r²SCAN predicts that FeCoP (Pnma) has a compression modulus of 192 GPa.

r²SCAN predicts that HfTi₂C₂ (R3̄m) has a compression modulus of 162 GPa.

r2SCAN+rVV10 gives Ni₈P₃ (R3̄c) a compression modulus of 226 GPa.

r²SCAN predicts that Sr₃ZnIn (Cmcm) has a compression modulus of 22 GPa.

r²SCAN predicts that AuTa3O8 (Ibam) has a compression modulus of 217 GPa.

r²SCAN predicts that thiospinel CuTi₂S₄ (Fd3̄m) has a compression modulus of 99 GPa.

r²SCAN predicts that brannerite-type ZnV₂O₆ has a compression modulus of 60 GPa. Measurements on ZnV2O6 (C2/m) find a bulk modulus of 129 GPa (monoclinic ambient phase, 300 K, high-pressure synchrotron powder XRD).

r²SCAN predicts that Ti₃SnN₂ (P6₃/mmc) has a compression modulus of 182 GPa.

r²SCAN gives ZrTiPt6 (P63/mmc) a compression modulus of 248 GPa.

r2SCAN+rVV10 predicts that MgSiAsP (Cc) has a compression modulus of 73 GPa.

r²SCAN gives Na2PdC2 (P-3m1) a compression modulus of 49 GPa.

r2SCAN+rVV10 predicts that N₃SO₂F (P2₁2₁2₁) has a compression modulus of 9 GPa.

r²SCAN gives Ti10Ga3Sb3 (Fmm2) a compression modulus of 126 GPa.

r²SCAN gives W₂AlB₂ (P4/mbm) a compression modulus of 304 GPa.

r2SCAN+rVV10 gives Ag₂BeSiTe₄ (I4̄) a compression modulus of 53 GPa.

r2SCAN+rVV10 gives Mo₂SBr₂ (Cmcm) a compression modulus of 34 GPa.

r2SCAN+rVV10 gives Ga8SbAs7 (P-42m) a compression modulus of 72 GPa.

GGA-PBEsol predicts that Fe₅Ga₂Si (R3̄m) has a compression modulus of 202 GPa.

r²SCAN predicts that ScMgTl (P6₃/mmc) has a compression modulus of 63 GPa.

r²SCAN predicts that Ti₂Zn₂Al (I4/mmm) has a compression modulus of 112 GPa.

r²SCAN gives NbCuSi (P4/nmm) a compression modulus of 195 GPa.

r2SCAN+rVV10 gives Ca3Au2Bi2 (Cmmm) a compression modulus of 52 GPa.

r²SCAN gives Hf₂ZrN₂ (R3̄m) a compression modulus of 217 GPa.

r2SCAN+rVV10 gives Y5Se5S2 (C2/m) a compression modulus of 76 GPa.